First-principles data

GaGeP (space group P3m1) by HSE06 => calculated band gap 1.0 eV
Hf2LiN4Zr (space group P4/mmm) by r²SCAN => width of the clear window above the lowest plasmon 0.64 eV, width of the hyperbolic range of photon energy 0.00 eV, chroma C* 24, lightness L* 39, redness a* -8, yellowness b* -23
Ag2O3Pd(10-10) slab (space group P6_3cm) by r²SCAN (remark: may be polar) => surface energy 0.8 J/m²
ErMg2SeS2 (space group P-3m1), (10-12) surface by r²SCAN => work function 2.4 eV
CdO2Sr (space group R-3m) by HSE06 => complexity factor of the electrons in HSE06 1.1, electron mass in HSE06, in the lightest direction 0.37 mₑ, electron mass in HSE06, in the heaviest direction 0.79 mₑ, assured complexity factor of the electrons in HSE06 1.1, assured density-of-states mass of the electrons in HSE06 0.59 mₑ, least vertical distance from the electrons' band to the next, near its edge, in HSE06 4.44 eV
K4S2SeZn(10-1) slab (space group P-1) by r²SCAN => surface energy 0.2 J/m²
CsRb5BaSi8O20 (space group Pm) by HSE06 => calculated band gap 5.8 eV
ε-Ti2N (space group P42/mnm), (110) surface by r²SCAN => work function 3.6 eV
Sc3Mg10N2 (space group R-3m), spin-orbit: if heavy by phonons alone in r2SCAN, at 300 K => phonon-limited resistivity at 300 K in r2SCAN, with any correction for spin-orbit coupling 14.64 μΩ cm, mean free path of electrons at 300 K in r2SCAN, with any correction for spin-orbit coupling 13.9 nm
Al6Co12MnZnZr6 (space group R-3) by PBEsol => density 7.13 g/cm³, energy above competing phases 69 meV/atom, states at Fermi level 0.24 per eV per atom
V2MoSe (space group P4/nmm) by r²SCAN => shear modulus 35 GPa, Young's modulus 91 GPa
Ga2Te5 (space group I4/m), temperature: 300 by r2SCAN+rVV10 => lattice thermal conductivity in its best direction at 300 K by the Boltzmann equation in r2SCAN 4.23 W/(m K), mean lattice thermal conductivity with one isotope of each element at 300 K by the Boltzmann equation in r2SCAN 3.16 W/(m K), share of the heat-carrying phonons' scattering that is by four-phonon collisions at 300 K by the Boltzmann equation in r2SCAN 7.4 %, free path beyond which half of the heat is carried at 300 K by the Boltzmann equation in r2SCAN 55.1 nm, lattice thermal conductivity along a at 300 K by the Boltzmann equation in r2SCAN 2.54 W/(m K), lattice thermal conductivity along b at 300 K by the Boltzmann equation in r2SCAN 2.54 W/(m K)
Mg4N4Ti (space group P-1) by r2SCAN, averaged at 300 K, over all directions => mean hole mass 3.57 mₑ
Sc3CoRu3In (space group R-3m) by r²SCAN => volume 16 Å³ per atom
B4MgTi (space group Pmmm) by r²SCAN => energy of formation -0.6 eV per atom
Au3NbTe4 (space group P-43m), temperature: 900, bands: hse06, carriers: electrons, doping: 19 by r2SCAN's bands fitted to HSE06's (with spin-orbit coupling) => band gap of the bands used, in HSE06 with spin-orbit coupling 1.46 eV
Mo3NaSe5Tc3Te3 (space group R3) by r2SCAN+rVV10 => net moment 0.0 μB per atom
B16Os6TiV (space group Amm2) by r²SCAN => volume 9 Å³ per atom
Bi3LaNb2O11SrTe(10-1) slab (space group P2_1) by r²SCAN => surface energy 0.7 J/m²
AsFLa (space group Cmce) by r²SCAN => net moment 0.0 μB per atom
RbLiNb2Se4 (space group P-3m1) by HSE06 with spin-orbit coupling where it matters, at 300 K => density-of-states mass of the electrons in HSE06 5.26 mₑ
Mg10N (space group P-3m1) by r²SCAN => volume 21 Å³ per atom
B6O13Zn4 (space group I-43m), temperature: 300, grain: 20 by Boltzmann equation in PET-MAD, on a structure that the potential relaxed and DFT didn't => share of the lattice thermal conductivity that is tunnelling between modes at 300 K by the Boltzmann equation in a learned potential 2.10 %, share of the heat-carrying phonons' scattering that is by four-phonon collisions at 300 K by the Boltzmann equation in a learned potential 5.0 %, free path beyond which half of the heat is carried at 300 K by the Boltzmann equation in a learned potential 160.5 nm, lattice thermal conductivity along a at 300 K by the Boltzmann equation in a learned potential 27.36 W/(m K), lattice thermal conductivity along b at 300 K by the Boltzmann equation in a learned potential 27.36 W/(m K), lattice thermal conductivity along c at 300 K by the Boltzmann equation in a learned potential 27.36 W/(m K) [experiment: thermal conductivity 30 W/(m K) (298 K)]
NiO3Sr2 (space group Immm) by r2SCAN+U => bulk modulus 116 GPa